First-principles data

Task: estimate the r²SCAN+rVV10 result for Sc2Pd3Te3 (space group #44).
Answer: frequency of the lowest-lying optical mode 67 1/cm and ω_max(Γ) with LO–TO splitting 244 1/cm

Q: What does r2SCAN meta-GGA give for TiThO4 (space group #141)?
A: The density is 6.38 g/cm³, the formation energy ΔEcp relative to the most competing phases is 33 meV per atom and the cohesive energy is 7.39 eV/atom.

Task: estimate the r2SCAN meta-GGA result for CoYC2 (space group #38).
Answer: minimum plasma energy ħω_p over all directions 1.93 eV, largest principal value of the plasma frequency tensor 2.31 eV, rms Fermi velocity 2.42 10⁵ m/s, ρλ 28.9 10⁻¹⁶ Ω m², best-axis resistivity scaling figure of merit ρ0 × λ 22.0 10⁻¹⁶ Ω m² and resistivity–mean free path product along the least favorable axis 35.1 10⁻¹⁶ Ω m²

Q: What does r²SCAN, averaged at 300 K give for BiSbTe2S (space group #160)?
A: The mean hole effective mass mh* is 0.15 m_0.

Task: estimate the r2SCAN meta-GGA result for Ru3B5 (space group #187).
Answer: volume per atom 9.2 Å³ per atom

Q: What does HSE06 hybrid DFT give for BeNa2SiO4 (space group #82)?
A: The net magnetic moment μ is 0.00 μB/atom.

Q: What does r²SCAN+rVV10 give for skutterudite Co2Ge3Se3?
A: The volume per atom is 17.6 Å³ per atom.
Experiment gives Co2Ge3Se3 (R3) a volume of 17.86 Å³/atom (diffraction).

Q: What does HSE06 hybrid DFT give for Na2CS3 (space group P-62m)?
A: The calculated direct band gap is 2.12 eV.

Q: What does r²SCAN, of the electrons alone, at long wavelengths give for HgNa2I4 (space group #121)?
A: The birefringence is 0.128 and the index of refraction is 1.888.

Q: What does r²SCAN, of the electrons alone give for silver tantalate (AgTaO3) (space group #167)?
A: The index of refraction is 2.432 and the birefringence is 0.007.

Q: What does r2SCAN meta-GGA give for MgB2N2 (space group #194)?
A: The density is 3.41 g/cm³ and the cohesive energy is 5.44 eV/atom.

Task: estimate the DD-RSH-CAM with spin-orbit coupling result for cadmium orthosilicate (Cd2SiO4) (space group #121).
Answer: calculated band gap 5.43 eV

Q: What does r2SCAN meta-GGA give for gallia (Ga2O3) (space group #1)?
A: The volume per atom is 10.7 Å³ per atom.
As measured, Ga2O3 (C2/m) has a volume of 10.44 Å³/atom (273 K, diffraction).

Task: estimate the r2SCAN meta-GGA result for MgZrN2 (space group I41/amd).
Answer: volume per atom 11.4 Å³ per atom

Q: What does r2SCAN meta-GGA give for ZnLi2H (space group #166)?
A: The heat of formation is -0.24 eV/atom.

Task: estimate the PET-OMAD, quasi-harmonic to first order (on a structure that the potential relaxed and DFT didn't) result for PdCaAs (space group #189).
Answer: direction-averaged linear CTE at room temperature (MLIP) 15.9 ppm/°C, average Grüneisen parameter at room temperature from a machine-learning potential 1.97, a-axis CTE at room temperature (MLIP) 12.8 ppm/°C, αb (300 K, MLIP) 12.8 ppm/°C and MLIP-predicted c-axis CTE at room temperature 22.1 ppm/°C

Q: What does r²SCAN, for the best-conducting or the mean polarisation give for Cu2YSi2 (space group #139) (remark: above a zero of ε1 at 1.13 eV that is too damped to count)?
A: The Epl of the lowest plasmon mode (best-conducting or average polarization) is 16.62 eV.

Task: estimate the r²SCAN+rVV10 result for Tl2ZnTe2 (space group Ibam).
Answer: density 7.36 g/cm³ and cohesive energy 2.65 eV/atom

Task: estimate the r2SCAN meta-GGA result for Sr2SiP4 (space group I-42d).
Answer: m*_DOS,e 2.581 m_0, lightest principal electron mass 0.59 m_0, heaviest principal electron mass 1.18 m_0, CB to CB+1 separation ΔE at the CBM k-point 0.89 eV, hole DOS mass 3.631 m_0 and hole effective mass in the lightest direction 1.175 m_0

Q: What does r²SCAN+rVV10 give for NaBeSnF7 (space group P21/c)?
A: The density is 3.49 g/cm³ and the cohesive energy is 4.47 eV/atom.

Q: What does r²SCAN+rVV10 give for lithium nitridoborate (Li3BN2) (space group #15)?
A: The formation energy ΔEcp relative to the most competing phases is 18 meV per atom.

Task: estimate the an independent-particle absorption spectrum (r²SCAN, shifted to HSE06's gap) result for half-Heusler TiNiSn (space group F-43m).
Answer: independent-particle electronic dielectric constant 20.55, zero-frequency birefringence at the independent-particle level 0.000, zero-frequency IPA refractive index n(0) 4.53, difference in optical absorption threshold between polarizations 0.00 eV and calculated offset of the absorption edge above Eg 0.99 eV

Task: estimate the r2SCAN meta-GGA result for FeTeSe (space group #31) (remark: without LO-TO splitting).
Answer: maximum zone-center phonon frequency (no LO-TO splitting) 287 1/cm

Task: estimate the r²SCAN+rVV10 result for Hf3Na4Se14 (space group #15).
Answer: density 5.15 g/cm³, formation energy ΔEcp relative to the most competing phases 75 meV per atom and cohesive energy 3.99 eV/atom